Simulation summary

With HSE06 hybrid DFT, we obtain for Na2PtSe2 (Cmc21) a computed energy gap of 1.80 eV.
With r2SCAN meta-GGA, we obtain for Mn3Co3Ga2(001) surface (Pmmm, No. 47) a molecular H2O adsorption energy (DFT, r2SCAN) of -0.56 eV.
With HSE06 hybrid DFT, we obtain for BaCaGa4O8 (Imm2, No. 44) an atomic volume of 14.0 Å^3/atom. In experiments on BaCaGa4O8 (Imm2), the volume is 14.01 Å³/atom (293 K, diffraction).
With a search for surface states (r2SCAN), we obtain for orthorhombic lanthanum yttrium oxide (face: (1 2 1)) a computed energy range of the band gap covered by surface states of 0.90 eV, a computed intrusion of filled surface bands into the bulk gap of 0.39 eV and a computed extent of unoccupied surface states into the band gap of 0.51 eV.
With HSE06 hybrid DFT, we obtain for Ca2MgMoO6 (P2_1/c, No. 14) a computed minimum vertical gap between the valence and conduction bands of 4.03 eV and a bandgap calculated with spin–orbit coupling (SOC) of 3.93 eV.
Calculations on Zn7CoTa16N32 (P1, No. 1) with r2SCAN meta-GGA yield an atomic volume of 11.9 Å^3/atom.
Calculations on Na4CrO5 (I4) with r2SCAN+U yield a shear elastic modulus of 33 GPa and an elastic modulus of 82 GPa.
With r2SCAN+rVV10, we obtain for discandium carbide (P-3m1, No. 164) a shear elastic modulus of 35 GPa and an elastic modulus of 93 GPa.
With r2SCANh, we obtain for SrMn2P2 (I4/mmm, No. 139) an atomic volume of 20.4 Å^3/atom.
Calculations on α-sodium carbonate with r2SCAN meta-GGA yield a formation enthalpy of -1.85 eV atom⁻¹. In experiments on Na2CO3 (C2/m), the formation enthalpy is -1131 kJ/mol (298 K).
With the study of a defect (r2SCAN+rVV10, along one configuration coordinate), we obtain for cesium replacing magnesium in MgHgTe2 (R3m, No. 160) a full width at half height of the defect luminescence band at 300 K of 0.31 eV and a defect Huang-Rhys factor S of 16.8.
Calculations on vanadium antimonate (I4_1md, No. 109) with r2SCAN meta-GGA yield a magnetic moment of 0.33 μB/atom.
Calculations on weberite-type Y3TaO7 (C222_1, No. 20) with r2SCAN meta-GGA yield a degree of elongation of the equilibrium particle shape of 1.23, a Wulff shape flatness of 1.11, a fraction of the Wulff shape covered by the predominant {hkl} family of 58 %, a ⟨γ⟩_Wulff of 1.067 J/m², a 5 nm particle formation energy of -3.590 eV atom⁻¹ and an equilibrium morphology sphericity of 0.85.
With r2SCAN meta-GGA, we obtain for Ba2Pt3 (Cmce, No. 64) a degree of elongation of the equilibrium particle shape of 1, a Wulff shape flatness of 1.38, a fraction of the Wulff shape covered by the predominant {hkl} family of 20 %, a ⟨γ⟩_Wulff of 0.79 J/m², a 5 nm particle formation energy of -0.745 eV atom⁻¹ and an equilibrium morphology sphericity of 0.95.
With r2SCAN+rVV10, we obtain for magnesium tetraphosphide (P2_1/c, No. 14) a density of 2.52 g cm⁻³, an energy relative to competing phases of -111 meV atom⁻¹ and an E_coh per atom of 3.60 eV atom⁻¹. In the lab, it shows a density of 2.56 g/cm³ (CdP4 type, powder, directly measured density).
Calculations on LaZnSbO(001) surface (P4/nmm, No. 129) with RPA, on RPBE's structures yield a ΔE_ads of OH at the RPA level of -0.23 eV.